Simulation summary

Y3Ni4Zn2 in No. 12
functional: r2SCAN meta-GGA
mean atomic volume: 17.1 Å³/atom

La3Cu2Ga2 in No. 12
functional: HSE06 hybrid DFT
mean atomic volume: 25.4 Å³/atom

Zr4PSe5 in C2/m, +2.4% biaxial strain in the (001) plane
functional: HSE06 hybrid DFT
mean atomic volume: 23.7 Å³/atom

BaSbTe2F in No. 12
functional: optB88-vdW
mean atomic volume: 32.6 Å³/atom

PtNi4 in No. 71
functional: MACE-MPA-0 (machine-learned potential)
mean atomic volume: 12.0 Å³/atom

Mn2Mo2Cr3Ru in Pmmm, at 9 GPa
functional: MACE-MPA-0 (machine-learned potential)
mean atomic volume: 12.9 Å³/atom

AuCuZn2 in No. 59
functional: r2SCAN meta-GGA
mean atomic volume: 14.1 Å³/atom
experimental value: AuCuZn2 (Fm-3m): volume 14.26 Å³/atom (diffraction)

Nb2MoAl in No. 131
functional: PET-MAD-S 1.6 (machine-learned potential)
mean atomic volume: 16.8 Å³/atom

TiO2 in P63/mmc, at 4 GPa
functional: PBEsol+U
mean atomic volume: 23.9 Å³/atom
experimental value: TiO2 (P42/mnm) at ambient pressure: volume 10.39 Å³/atom (300 K, diffraction)

TiWCo5Pt in No. 25
functional: HSE06 hybrid DFT
mean atomic volume: 11.7 Å³/atom

Rh3Co4Ru in No. 8
functional: PET-OMat-S (machine-learned potential)
mean atomic volume: 12.4 Å³/atom

C2H2N6O4 in No. 14, at 4 GPa
functional: HSE06+D3(BJ)
mean atomic volume: 9.5 Å³/atom
experimental value: C2H2N6O4 (P21/c) at ambient pressure: volume 11.47 Å³/atom (293 K, diffraction)

In2AlSb3 in No. 139, +1.5% uniaxial strain along [110]
functional: GGA-PBEsol
mean atomic volume: 26.2 Å³/atom

Nb2Rh in No. 69
functional: rev-vdW-DF2
mean atomic volume: 16.7 Å³/atom

MnNi7 in No. 225, at 16 GPa
functional: MACE-MPA-0 (machine-learned potential)
mean atomic volume: 10.4 Å³/atom

Mo2CrNbN4 in P-3m1
functional: GGA-PBEsol
mean atomic volume: 9.6 Å³/atom

La4Zn4Al3In in No. 6, -0.75% uniaxial strain along [100]
functional: GGA-PBEsol
mean atomic volume: 22.7 Å³/atom

Mg6FeS6O2 in I4/mmm
functional: r2SCAN meta-GGA
mean atomic volume: 16.5 Å³/atom

AgRa2ReO6 in No. 225
functional: GGA-PBEsol
mean atomic volume: 15.2 Å³/atom

MnRu5Sn6 in C2/m
functional: HISS
mean atomic volume: 19.5 Å³/atom

Nb4GaO8 in No. 216
functional: MACE-MPA-0 (machine-learned potential)
mean atomic volume: 12.4 Å³/atom

TaGe in No. 65
functional: BLYP
mean atomic volume: 20.7 Å³/atom

Al2TaC2 in No. 71, at 3 GPa
functional: r2SCAN meta-GGA
mean atomic volume: 11.7 Å³/atom

FePdNi6 in No. 187
functional: GGA-PBEsol
mean atomic volume: 11.1 Å³/atom

In2Al2BP5 in No. 8, +1.2% biaxial strain in the (010) plane
functional: PET-MAD-S 1.6 (machine-learned potential)
mean atomic volume: 20.7 Å³/atom

NbCr5 in No. 65
functional: mBEEF
mean atomic volume: 12.1 Å³/atom

CaCoRuSiGe in No. 99
functional: GGA-PBEsol
mean atomic volume: 16.1 Å³/atom

MoPtTi in No. 65
functional: HSE06 hybrid DFT
mean atomic volume: 15.4 Å³/atom

niobium(V) iodide in No. 2, at 8 GPa
functional: PET-OMat-S+D3(BJ) (machine-learned potential)
mean atomic volume: 28.9 Å³/atom
experimental value: NbI5 (P-1) at ambient pressure: volume 37.95 Å³/atom (diffraction)

Li4ZnP2 in R-3m
functional: MACE-MPA-0 (machine-learned potential)
mean atomic volume: 18.1 Å³/atom

Na2Fe2OSe2 in No. 139, spins parallel
functional: GGA-PBEsol
mean atomic volume: 16.9 Å³/atom

Pd2Pt2Al in No. 139, +1% uniaxial strain along [100]
functional: GGA-PBEsol
mean atomic volume: 14.5 Å³/atom